{"compound": "Zn3GaN4", "space_group": "No. 215", "method": "PBEsol", "speed of sound (longitudinal, polycrystalline) [km s⁻¹]": 6.054, "aggregate shear-wave velocity VS [km s⁻¹]": 2.719, "θD from the mean sound velocity [K]": 404.5}
{"compound": "HfTiCN", "space_group": "No. 109", "method": "r²SCAN", "computed E_gap [eV]": 0.00}
{"compound": "TiCo4Ge3", "space_group": "No. 139", "method": "PET-OMat-S (machine-learned potential)", "C44 [GPa]": 49.19, "νH": 0.386, "speed of sound (longitudinal, polycrystalline) [km s⁻¹]": 5.008, "aggregate shear-wave velocity VS [km s⁻¹]": 2.156, "θD from the mean sound velocity [K]": 313.0}
{"compound": "Ti2GeO", "space_group": "R-3m", "method": "PBEsol", "mean atomic volume [Å^3/atom]": 12.5}
{"compound": "Sr2STe", "space_group": "R-3m", "system": "on the lattice of Ca2STe", "method": "HSE06", "computed Eg^dir [eV]": 2.726}
{"compound": "Ge5S2SeTe2", "space_group": "No. 12", "method": "HSE06", "remark": "doubtful: it includes the strain energy of another functional's geometry", "formation energy from the elements [eV per atom]": -0.05}
{"compound": "CuGaGe", "space_group": "No. 216", "method": "HSE06", "mean atomic volume [Å^3/atom]": 16.6}
{"compound": "tantalum", "space_group": "No. 229", "expt.": "resistivity = 12.5 μΩ cm (bcc, 298 K)", "method": "r²SCAN", "ρ(300 K) [μΩ-cm]": 14.2}
{"compound": "Hg4ZnS3Se2", "space_group": "No. 160", "method": "HSE06", "computed E_gap [eV]": 0.29}
{"compound": "TiNbPd4", "space_group": "No. 65", "method": "LDA", "remark": "doubtful: it includes the strain energy of another functional's geometry", "mixing energy relative to NbPd2 and TiPd2 in the I4/mmm structure [meV atom⁻¹]": -11.51}
{"compound": "SrCa4CdSe6", "space_group": "C2/m", "method": "HSE06", "computed E_gap [eV]": 2.92}
{"compound": "CSi7", "space_group": "No. 8", "method": "LDA", "electronic density of states near the Fermi level (within about 0.2 eV) [states/eV per atom]": 0.051}
{"compound": "zincblende indium antimonide", "expt.": "volume = 34.12 Å³/atom (diffraction)", "method": "PET-MAD-S 1.6+D3(BJ) (machine-learned potential)", "mean atomic volume [Å^3/atom]": 34.4}
{"compound": "Y2CN2O2", "space_group": "No. 164", "method": "TM", "mean atomic volume [Å^3/atom]": 13.9}
{"compound": "HfCoNiSi3", "space_group": "R3m", "method": "HSE06", "electronic density of states near the Fermi level (within about 0.2 eV) [states/eV per atom]": 0.257, "G_Hill [GPa]": 66.95, "VRH Young's modulus [GPa]": 177.7, "C11 [GPa]": 274.2, "C12 [GPa]": 112.3, "C13 [GPa]": 124.5}
{"compound": "ZrAgAl", "space_group": "No. 38", "method": "r²SCAN", "mean atomic volume [Å^3/atom]": 18.6}
{"compound": "Ba2SiSe5", "space_group": "Cm", "method": "HSE06", "computed Eg^dir [eV]": 2.017, "harmonic mean of the directional hole effective masses [m_0]": 0.800}
{"compound": "HfZrTiTeS5", "space_group": "No. 1", "method": "r2SCAN+rVV10", "remark": "doubtful: it includes the strain energy of another functional's geometry", "formation energy from the elements [eV per atom]": -1.62}
{"compound": "MgSc2Se2Te2", "space_group": "P1", "system": "on the lattice of MgGa2Se2Te2", "method": "r²SCAN", "static relative permittivity": 8.9}
{"compound": "Rb2VF4", "space_group": "I4/mmm", "system": "-1% biaxial strain in the (001) plane", "method": "HSE06", "computed E_gap [eV]": 3.21}
{"compound": "NaRbKAs", "space_group": "No. 216", "method": "AM05", "remark": "without LO-TO splitting", "highest optical phonon frequency at Γ [cm⁻¹]": 125}
{"compound": "Sr2CN2F2", "space_group": "No. 164", "method": "PBEsol", "me* [m_0]": 0.61}
{"compound": "BaGaGe", "space_group": "No. 187", "method": "OFR2", "electronic density of states near the Fermi level (within about 0.2 eV) [states/eV per atom]": 0.449, "⟨vF⟩ [10⁵ m/s]": 5.498}
{"compound": "In4SiGeS2Te4", "space_group": "No. 38", "method": "PET-OMAD-S (machine-learned potential)", "formation energy from the elements [eV per atom]": -0.22}
{"compound": "MoPt2Ag", "space_group": "No. 123", "method": "SevenNet-l3i5 (machine-learned potential)", "formation energy from the elements [eV per atom]": -0.20}
{"compound": "TiTaInC", "space_group": "P63mc", "method": "HSE06", "formation energy from the elements [eV per atom]": -0.71}
{"compound": "Co2Zn2Ge", "space_group": "No. 164", "system": "-1.6% axial strain in the [11-20] direction", "method": "r²SCAN", "electronic density of states near the Fermi level (within about 0.2 eV) [states/eV per atom]": 0.574, "strain energy [meV atom⁻¹]": 1.837, "applied uniaxial stress (σ > 0 for tension) [GPa]": -2.688}
{"compound": "InTlSe2", "space_group": "No. 160", "method": "LDA", "formation energy from the elements [eV per atom]": -0.36}
{"compound": "NaSnSb", "space_group": "No. 160", "method": "SCAN", "remark": "doubtful: it includes the strain energy of another functional's geometry", "formation energy from the elements [eV per atom]": -0.27}
{"compound": "FeAsTe", "space_group": "P21/c", "system": "-1% uniaxial strain along [010]", "method": "HSE06", "distance from tellurium to the furthest atom in its first coordination sphere [Å]": 2.655, "⟨ε⊥⟩ [%]": 0.123}
{"compound": "NaSrAs", "space_group": "No. 216", "method": "rMGGAC", "remark": "doubtful", "me* [m_0]": 0.23}
{"compound": "NbNiPd", "space_group": "I4mm", "method": "PET-OMat-S (machine-learned potential)", "remark": "without LO-TO splitting", "highest optical phonon frequency at Γ [cm⁻¹]": 214}